Computed values

Experimentally, WSSe (alloy, P63/mmc) has an optical gap of 1.77 eV (1 layer, micro-photoluminescence peak). Calculations on WSSe (P3m1, #156) ((0001) biaxial strain, ε = +0.75%) with N12-SX yield a computed direct gap Eg,dir of 1.031 eV.

With hybrid DFT (HSE06), we obtain for La₂Pd₄GaAl₃ intermetallic (P-4m2, #115) (-2.4% strain applied along the [001] axis) a mean atomic volume of 19.6 Å3/atom.

With PET-OMat-S (machine-learned potential), we obtain for NbPt₆Zn intermetallic (Cmmm, #65) an isotropic shear modulus μ (Hill approximation) of 85.51 GPa, an isotropic Young's modulus in the Voigt–Reuss–Hill (VRH) scheme of 226.7 GPa, a highest phonon frequency at q = 0 for the cell used in the calculation of 205.6 1/cm, an energy relative to the P4/mmm ordering of 33.35 meV per atom, a Voigt-Reuss-Hill Poisson ratio ν_VRH of 0.326 and a polycrystalline longitudinal elastic wave velocity vl of 4.325 km s⁻¹.

With DFT (r2SCAN), we obtain for the thallium tin selenide Tl₄SnSe₈ (R3m, #160) a formation energy per atom of -0.20 eV per atom.